Crystal	Symmetry	Case	Theory	Remark	Result	experiment
Cu2 Hg1 O4	I41/a	(110)-oriented surface	r²SCAN+U+rVV10	may be polar	specific surface energy 1.47 J m⁻²	-
Al1 S3 Si1	R-3	-	optB86b-vdW	-	density 2.61 g/cm^3; decomposition energy (negative if stable) 23 meV per atom	-
Ag2 S5	C2	-	r²SCAN+rVV10	-	shear modulus G 14 GPa; elastic modulus (E) 37 GPa	-
Ga1 Si1 Te1	R-3m	start: r²SCAN	GW (G0W0@r²SCAN)	-	calculated band gap 1.47 eV	-
NbVO5	Pnma	-	r²SCAN+rVV10	-	net magnetization 0.00 μ_B/atom	-
YTi36Si17N18	P-6m2	-	DFT-r2SCAN	-	enthalpy of formation -1.28 eV atom⁻¹	-
Ag4 In2 Mg13 Pb1 Te20	P1	-	r²SCAN+rVV10	-	net magnetization 0.00 μ_B/atom	-
Hg32Be6RuSbSe40	P2	-	r²SCAN+rVV10	-	mean atomic volume 26.6 Å³/atom	-
L12 PtAu3	Pm-3m	-	DFT-r2SCAN	-	net magnetization 0.00 μ_B/atom	-
Cu4 Pd1 Sb1 Zn1	P4/nmm	-	DFT-r2SCAN	-	enthalpy of formation -0.11 eV atom⁻¹	-
CsTaW3S8	P-6m2	-	r²SCAN+rVV10	-	mean atomic volume 24.7 Å³/atom	-
Mg8PtCd7Sn16P32	P-4	(311) surface	DFT-r2SCAN	may be polar	specific surface energy 0.83 J m⁻²	-
I6 Li2 Th1	P321	-	r²SCAN+rVV10	-	incompressibility 17 GPa	-
F48 N8 O15 P8 Pd1	Cm	-	HSE06+D3	-	enthalpy of formation -1.88 eV atom⁻¹	-
K1 Se1 Te2 Th2	P-3m1	(01-13)-oriented surface	DFT-r2SCAN	-	work function Φ 2.32 eV	-
B20-type MnGe	-	(201)-oriented surface	DFT-r2SCAN	-	specific surface energy 1.00 J m⁻²	-
Cs4 F9 K1 O3 Ti1 W1	Pm	(110)-oriented surface	DFT-r2SCAN	perhaps lowered by a distortion	specific surface energy 0.21 J m⁻²	-
La2Ce2O7	Fd-3m	(211) surface	DFT-r2SCAN	-	specific surface energy 1.14 J m⁻²	-
Be1 Mg26 O27	Fm-3m	-	r²SCAN+rVV10	-	density 3.62 g/cm^3; decomposition energy (negative if stable) 37 meV per atom; E_coh 5.36 eV atom⁻¹	-
O20 Si1 V7	P-1	-	r²SCAN+U	-	enthalpy of formation -2.26 eV atom⁻¹	-
SrTh3RuS3	Pm-3m	-	r²SCAN+rVV10	-	mean atomic volume 24.3 Å³/atom	-
Al1 Co2 Ta1	P63/mmc	-	DFT-r2SCAN	-	highest magnetic moment on any atom 1.20 Bohr magnetons; magnetization 0.00 T; absolute spin polarisation at the Fermi level 0.00 %; energy of the lowest non-ferromagnetic order relative to the ferromagnetic state -64 meV per magnetic atom	Al1 Co2 Ta1 (Fm-3m): ordered moment 0.75 μB (for Co), saturation moment per atom 0.375 μB
BaCaCo2Si2	Pmma	-	DFT-r2SCAN	-	net magnetization 0.00 μ_B/atom	-
Sr15Ag4O24	P2	-	DFT-r2SCAN	-	density 5.40 g/cm^3; decomposition energy (negative if stable) 82 meV per atom; E_coh 4.59 eV atom⁻¹	-
Al2 Ca1 H4 O8 Si1	I41/a	-	DFT-r2SCAN	-	shear modulus G 65 GPa; elastic modulus (E) 161 GPa	-
Au5 Ca6	Immm	(100)-oriented surface	DFT-r2SCAN	-	specific surface energy 0.69 J m⁻²	-
Rh2 Y1 Zr1	Fm-3m	-	DFT-r2SCAN	-	shear modulus G 26 GPa; elastic modulus (E) 74 GPa	-
As1 Cs3 Ge1 Li2 P2	P-1	(001)-oriented surface	r²SCAN+rVV10	-	ionization potential (semilocal DFT) 1.47 eV; semilocal EA 0.17 eV	-
GaAlO3	R32	-	DFT-r2SCAN	-	density 5.30 g/cm^3; decomposition energy (negative if stable) 20 meV per atom; E_coh 5.67 eV atom⁻¹	-
Al3 N12 Na2 Rb1 Ti6	P-3m1	-	r²SCAN+rVV10	-	shear modulus G 118 GPa; elastic modulus (E) 294 GPa	-
Zr2V2O	Fd-3m	-	DFT-PBEsol	-	net magnetization 0.00 μ_B/atom	-
Ge2 Pd3	Pnma	hydrogen in an interstitial position	DFT-r2SCAN	-	binding energy for single-H insertion -0.40 eV; volume change on inserting one H atom 4.4 Å^3; change in total magnetic moment of the cell on adding one H atom 0.00 Bohr magnetons	-